Computed values

β-tellurium trioxide (+6.75% shear strain between [1-100] and [11-20]) was studied in DFT-HSE06, where its theoretical E_g (direct) equals 2.936 eV, its strain energy equals 21.63 meV atom⁻¹ and its shear stress σ_s equals 8.887 GPa.
Cd₆S₂SeTe₃ (space group No. 8) (+2% biaxial strain in the (001) plane, other dimensions held) was studied in GW (G0W0 from r2SCAN), where its theoretical E_g (direct) equals 1.212 eV.
Within DSH, Ge₂CdO₂I₂ (space group No. 12) is found to have a theoretical E_g (direct) of 3.369 eV.
Within DFT-HSE06, NaBaHgBi (space group F-43m) is found to have a theoretical E_g (direct) of 1.087 eV.
Within HSE06+D3, hafnium trisulfide (space group No. 11) (-3% uniaxial strain along [100]) is found to have a theoretical E_g (direct) of 2.010 eV, a hole eff. mass (directional harmonic avg.) of 0.726 m_e, a strain energy of 7.601 meV atom⁻¹ and an axial stress under uniaxial loading (tensile positive) of -4.013 GPa. In the lab, HfS3 (monoclinic ZrSe3-type, P21/m) shows a smallest direct gap of 2.3 eV (nanostructure, UV-vis-NIR absorption).
Within HSE06+D3, H₈TiN₂F₆ (space group No. 164) (at 1 GPa) is found to have a theoretical E_g (direct) of 7.213 eV and a median photon energy of the optical transitions of 14.78 eV.
Within rVV10, C₄H₁₀N₁₂O₈ (space group No. 15) (at 3 GPa) is found to have a theoretical E_g (direct) of 3.050 eV.
Zr₂TiPtS₈ (space group No. 10) (+1.2% uniaxial strain along [010]) was studied in HSE06+D3, where its theoretical E_g (direct) equals 1.468 eV, its strain energy equals 1.274 meV atom⁻¹ and its axial stress under uniaxial loading (tensile positive) equals 1.711 GPa.
magnesium metagermanate (space group No. 11) was studied in vdW-DF-cx, where its theoretical E_g (direct) equals 3.495 eV. Measurements on MgGeO3 (Pbca) find an optical gap of 5.68 eV (polycrystal, 295 K, diffuse reflectance).
Within revM06, CaK2Se2 (space group P-3m1) is found to have a theoretical E_g (direct) of 4.151 eV.
Within HSE06+D3(BJ), C₅H₇N₁₁O₆ (space group No. 2) (at 3 GPa) (remark: doubtful: the cell isn't fully relaxed) is found to have a theoretical E_g (direct) of 3.024 eV.
In₃Ga₄P₆As (space group No. 8) was studied in optB88-vdW, where its theoretical E_g (direct) equals 0.933 eV.
Within r2SCAN50, Be₂SnGePAs₃ (space group No. 1) is found to have a theoretical E_g (direct) of 3.572 eV.
Within SCAN, Y₂C₃N₆ (space group No. 12) (-2.4% biaxial strain in the (001) plane) is found to have a theoretical E_g (direct) of 2.898 eV.
Within HSE06@PBE, HfSn₄Se₁₀ (space group No. 164) (-0.5% biaxial strain in the (0001) plane) is found to have a theoretical E_g (direct) of 1.602 eV.
Within HSE06+D3(BJ), CuO₂F (space group No. 20) (-2% biaxial strain in the (001) plane) (remark: doubtful) is found to have a theoretical E_g (direct) of 0.884 eV.